Benchmark for C6H6AgBF4N4 (Pc)

Volume. Calculations give 10.41 Å³/atom with r2SCAN+rVV10. Experiment gives 11.36 Å³/atom (298 K, diffraction).